DFT results

Calculations on a (010) slab of calcium metavanadate (C2/m) (3.7-Å-thick slab) with DFT (PBE) yield a surface energy γ of 0.34 J/m2.

Calculations on a neutral tellurium vacancy (site 2 of 2) in Mo3Se6Te2W (P3m1) (36 atoms per supercell, pure elements as reference) with r2SCAN+rVV10 (remark: doubtful: it includes the strain energy of another functional's geometry) yield a defect formation energy of 1.88 eV.

Calculations on CoFe7 (I4/mmm) (biaxially strained by -2.4% in the (001) plane) with DFT (PBE) yield a density of states within about 0.4 eV of the Fermi energy of 0.852 states/eV per atom, a DOS spin polarization near EF of 18.28 % and a maximum local spin moment of 2.328 Bohr magnetons.

With DFT-LDA, we obtain for BiF12K2Sb (Cmmm) a formation enthalpy of -2.50 eV atom⁻¹.

Calculations on a sheet of MgPbO2 (P4mm) (1 layer) with rev-vdW-DF2 (remark: doubtful) yield an ionization potential (IP) of 4.87 eV.

With DFT (PBE), we obtain for a neutral indium vacancy (next to 6 Au, 1 Hf, 2 In and 3 Zr) in Au6HfIn6Zr3 (Fmm2) (32-atom supercell) a density of states within about 0.4 eV of the Fermi energy of 0.688 states/eV per atom.

With PET-MAD-S 1.6 (machine-learned potential), we obtain for Ge2MoSi2W (C2/m) a formation enthalpy of -0.15 eV atom⁻¹.

Calculations on phosphorus at the germanium position in C3GeSi4 (P-43m) (substitution level 1/4) with vdW-DF2 (remark: doubtful: it includes the strain energy of another functional's geometry) yield a substitutional energy of -2.13 eV.

Calculations on a slab cut parallel to the (001) plane of manganese monosulfide (≈12 Å thick, Mn → Fe substitution at the outermost Mn sites) with DFT (PBEsol) yield a ⟨dNN⟩ of 2.360 angstrom, a separation of the outermost nuclei along the surface normal of 9.937 angstrom and a distance from a substituted site to the nearest host atom in the film of 2.292 angstrom.

Calculations on a (110) slab of CrHTi (Amm2) (6.2-Å-thick slab) with DFT (PBE) (remark: doubtful) yield a vacuum work function of 3.54 eV.

Calculations on LaLuO2S (P3m1) (under +1.5% of biaxial strain in the (0001) plane (on the ordered crystal's own axes)) with DFT (PBE) yield an a-axis lattice constant of 4.024 angstrom and a cell parameter along the c axis of 7.902 angstrom.

With DFT (PBEsol), we obtain for a (110) slab of rock salt nickel monoxide (8.7-Å-thick slab) (remark: not the ground state; doubtful) a surface energy γ of 1.15 J/m2.

With HSE06@PBE, we obtain for a (11-20) slab of HfIn2MgO6 (P-3m1) (3.5-Å-thick slab) an electron affinity χ of 3.74 eV.

With MACE-MPA-0+D3(BJ) (machine-learned potential), we obtain for a sheet of AlGa7Te4Se4 (remark: doubtful: the cell and its end members may not have kept one structure) an E_mix (reference: Ga2TeSe and Al2TeSe sheets of the same type) of -13.21 meV/atom.

Calculations on a slab cut parallel to the (110) plane of potassium chloride (thickness ≈ 9 Å) with DFT (PBE) yield an ionization potential (IP) of 5.84 eV.

With DFT (r2SCAN), we obtain for the (0001) surface of CrSi2 (P6422) (12.7 Å film) (remark: doubtful: it includes the strain energy of another functional's geometry) a surface energy γ of 2.00 J/m2.

Calculations on a (110) slab of zirconium disilicide (Fddd) (4.4-Å-thick slab) with DFT (r2SCAN) yield a vacuum work function of 3.55 eV. Experimentally, ZrSi2 (Cmcm) has a work function of 4.1 eV.

Calculations on a two-dimensional structure of GeO8Pb3Zn4 with DFT (PBE) yield a formation enthalpy of -1.04 eV atom⁻¹.

With PBE0@PBE, we obtain for a sheet of beta-GaS (P63/mmc) (2 layers) a computed Eg (direct) of 3.931 eV. In the lab, bulk GaS (P63/mmc) shows a smallest direct gap of 2.79 eV (powder, diffuse reflectance).

Calculations on the (110) surface of InBi (F-43m) (7.1 Å film) with DFT (PBE) (remark: doubtful) yield a density of states within about 0.2 eV of the Fermi energy of 0.124 states/eV per atom.

Calculations on a (110) slab of Al2NiRu (P4/mmm) (6.3-Å-thick slab) with DFT (PBEsol) yield a vacuum work function of 4.87 eV.

With DFT (PBE), we obtain for the (001) surface of rock-salt TaC (Fm-3m) (13.4 Å film) a vacuum work function of 3.64 eV. When it is measured, the work function is 4.3 eV ((001) face, experiment quoted from Aizawa).

With RPBE, we obtain for a (010) slab of NiPtV (Imm2) (3.7-Å-thick slab) (remark: doubtful: it includes the strain energy of another functional's geometry) a surface energy γ of 2.67 J/m2.

Calculations on Nb4P4S3Se (C2) with DFT (PBEsol) yield a formation enthalpy of -0.92 eV atom⁻¹.

Calculations on a (100) slab of LaPd2Sb2 (P4/nmm) (4.7-Å-thick slab) with DFT (r2SCAN) (remark: doubtful: the average over energy may be far from the value at the Fermi level itself, and can even change the other way) yield a density of states within about 0.2 eV of the Fermi energy of 0.475 states/eV per atom.

Calculations on As substituting for Se in Ga2TeSe (P63mc) (1 in 8) with PBE+D3(BJ) (remark: doubtful: the moment doesn't fit the electron count, so bands are partly filled on this k-mesh) yield a cell spin magnetic moment of 0.555 Bohr magnetons and a maximum local spin moment of 0.049 Bohr magnetons.

Calculations on a (11-20) slab of IGZO (R3m) (5.0-Å-thick slab) with HSE06+D3(BJ)-ATM yield an ionization potential (IP) of 6.77 eV.

With DFT (PBE), we obtain for a neutral platinum vacancy (site 5 of 5) in GePdPt5Si5 (P4mm) (48-atom supercell) a density of states within about 0.4 eV of the Fermi energy of 0.207 states/eV per atom.

Calculations on YGaAl2O6 (R32) with DFT-LDA (remark: doubtful: it includes the strain energy of another functional's geometry) yield an energy of mixing ΔE_mix (reference states: YAlO3 and GaAlO3, both in space group R-3c) of 69.12 meV/atom.

Calculations on a two-dimensional structure of MoS4Ta (Pm) (2-layer) with PBE+D3(BJ) yield a cleavage energy Ecl of 0.60 J/m2.

With r2SCAN+D3(BJ)-ATM, we obtain for gallium at the antimony position in pyrite-type platinum diantimonide (Pa-3) (substitution level 1/32) a density of states within about 0.4 eV of the Fermi energy of 0.198 states/eV per atom.

With DFT (PBEsol), we obtain for a (110) slab of Pb5SeTe4 (I4/mmm) (6.4-Å-thick slab) a computed band-gap energy of 0.93 eV.